{"formula": "Hf3Yb4O12", "sg": "P-1", "xc": "r2SCAN meta-GGA", "V/N [Å³/atom]": 12.7}
{"formula": "pyrochlore Ta2Sn2O7", "xc": "r2SCAN meta-GGA", "V/N [Å³/atom]": 13.7, "experimental value": "volume 13.08 Å³/atom (diffraction)"}
{"formula": "EuRhIn", "sg": "Pnma", "xc": "r2SCAN meta-GGA", "V/N [Å³/atom]": 22.5}
{"formula": "Y2CoRhAl", "sg": "Imm2", "xc": "r2SCAN meta-GGA", "V/N [Å³/atom]": 19.4}
{"formula": "Os4LaAs12", "sg": "Im-3", "xc": "r2SCAN meta-GGA", "V/N [Å³/atom]": 18.6}
{"formula": "Zn5Rh3", "sg": "I4/mmm", "xc": "r2SCAN meta-GGA", "V/N [Å³/atom]": 13.4}
{"formula": "rhombohedral DyOF", "xc": "r2SCAN meta-GGA", "V/N [Å³/atom]": 13.0}
{"formula": "Sc4Ir2Pd", "sg": "R-3m", "xc": "r2SCAN meta-GGA", "V/N [Å³/atom]": 18.9}
{"formula": "GaIrSc", "sg": "Pnma", "xc": "r2SCAN meta-GGA", "V/N [Å³/atom]": 16.9}
{"formula": "Zn5Au6Pd", "sg": "Cmmm", "xc": "r2SCAN meta-GGA", "V/N [Å³/atom]": 15.8}
{"formula": "Tm15S22", "sg": "C2/m", "xc": "r2SCAN meta-GGA", "V/N [Å³/atom]": 22.2, "experimental value": "volume 22.04 Å³/atom (diffraction)"}
{"formula": "SnPbLi2Cl6", "sg": "R3", "xc": "r2SCAN+rVV10", "V/N [Å³/atom]": 23.7}
{"formula": "RhSb2", "sg": "Pnnm", "xc": "r2SCAN meta-GGA", "V/N [Å³/atom]": 22.2, "experimental value": "RhSb2 (P21/c): volume 21.58 Å³/atom (diffraction)"}
{"formula": "SnMnBiO6", "sg": "Pc", "xc": "r2SCAN+U", "V/N [Å³/atom]": 12.1}
{"formula": "VZr2Se4", "sg": "C2/m", "xc": "r2SCAN meta-GGA", "V/N [Å³/atom]": 21.7}
{"formula": "PdK2BrF3", "sg": "Amm2", "xc": "r2SCAN meta-GGA", "V/N [Å³/atom]": 20.1}
{"formula": "Bi2K5Rb", "sg": "P3m1", "xc": "r2SCAN+rVV10", "V/N [Å³/atom]": 45.1}
{"formula": "V2ZnMgO6", "sg": "Cm", "xc": "r2SCAN+U", "V/N [Å³/atom]": 13.1}
{"formula": "Ga6PtRu5", "sg": "Immm", "xc": "r2SCAN meta-GGA", "V/N [Å³/atom]": 13.6}
{"formula": "Y3Rh2Al9", "sg": "Immm", "xc": "r2SCAN meta-GGA", "V/N [Å³/atom]": 18.2}
{"formula": "Ir4ZrY2Ge3", "sg": "P-4m2", "xc": "r2SCAN meta-GGA", "V/N [Å³/atom]": 18.5}
{"formula": "V5CoO12", "sg": "P1", "xc": "r2SCAN+U", "V/N [Å³/atom]": 13.4}
{"formula": "Ba2PdIn2", "sg": "C2/m", "xc": "r2SCAN meta-GGA", "V/N [Å³/atom]": 33.2}
{"formula": "HgPbCaO4", "sg": "P2/m", "xc": "r2SCAN meta-GGA", "V/N [Å³/atom]": 14.0}